Calculated properties

LDA predicts that Li2PbGeS4 (I-42m) has a V/N of 19.6 Å³/atom.
vdW-DF-cx predicts that NaSmP2S6 (P2_1/c) has a V/N of 21.5 Å³/atom. Experimentally, it has a volume of 21.80 Å³/atom (diffraction).
BEEF-vdW predicts that monoclinic LaPO4 has a V/N of 13.3 Å³/atom. As measured, it has a volume of 12.79 Å³/atom (diffraction).
SCAN gives rhombohedral CsGeBr3 a V/N of 35.2 Å³/atom.
PBE0 predicts that RbInS2 (C2/c) has a V/N of 30.4 Å³/atom. Experimentally, it has a volume of 29.33 Å³/atom (diffraction).
BEEF-vdW predicts that antifluorite Na2Se (Fm-3m) has a V/N of 27.1 Å³/atom. Experiment gives it a volume of 26.31 Å³/atom (diffraction).
PBEsol gives Th3N4 (R-3m) a V/N of 16.5 Å³/atom. In experiments on it, the volume is 16.94 Å³/atom (diffraction).
HSE06 gives FeGe(OH)6 (P1) a V/N of 7.6 Å³/atom.
vdW-DF2 predicts that Re4Si7 (Cm) has a V/N of 14.9 Å³/atom.
OFR2 predicts that zinc-blende BeS has a V/N of 14.4 Å³/atom.
vdW-DF3-opt2 predicts that FeSi-type CoSi has a V/N of 10.8 Å³/atom.
vdW-DF-cx predicts that LiGdF4 (I4_1/a) has a V/N of 12.5 Å³/atom.
RPBE gives Eu3In2P4 (Pnnm) a V/N of 26.4 Å³/atom. Measurements on it find a volume of 25.59 Å³/atom (90 K, diffraction).
revPBE predicts that Cs3Bi2Br9 perovskite has a V/N of 47.0 Å³/atom. Experimentally, Cs3Bi2Br9 (P-3m1) has a volume of 38.79 Å³/atom (diffraction).
RPBE gives K3Nb2AsSe11 (Cc) (remark: it relaxed far from the starting structure) a V/N of 33.9 Å³/atom. Experiment gives K3Nb2AsSe11 (Cc) a volume of 27.76 Å³/atom (diffraction).
RPBE predicts that Ce3Pd3Bi4 (I-43d) has a V/N of 26.2 Å³/atom.
vdW-DF3-opt2 gives Ni3TeO6 (R3) a V/N of 10.4 Å³/atom. Measurements on it find a volume of 10.37 Å³/atom (292 K, diffraction).
r²SCAN+D4 gives TbFeO3 (Pnma) a V/N of 11.2 Å³/atom. When it is measured, the volume is 11.39 Å³/atom (diffraction).
r²SCAN predicts that Ba2GdNbO6 (I4/m) has a V/N of 15.4 Å³/atom. In the lab, it shows a volume of 15.33 Å³/atom (diffraction).
vdW-DF-cx predicts that SrHfO3 (Pnma) has a V/N of 13.6 Å³/atom.
HSE06 gives Ba4Ru3O10 (Cmce) a V/N of 14.7 Å³/atom.
r²SCAN gives Nb3Au (Pm-3n) a V/N of 17.8 Å³/atom. Measurements on it find a volume of 17.73 Å³/atom (diffraction).
PBE+D3 predicts that half-Heusler LiCdP (F-43m) has a V/N of 18.1 Å³/atom.
PBE+U predicts that YbFe2O4 (R-3m) has a V/N of 12.8 Å³/atom. When YbFe2O4 (R-3m) is measured, the volume is 12.33 Å³/atom (diffraction).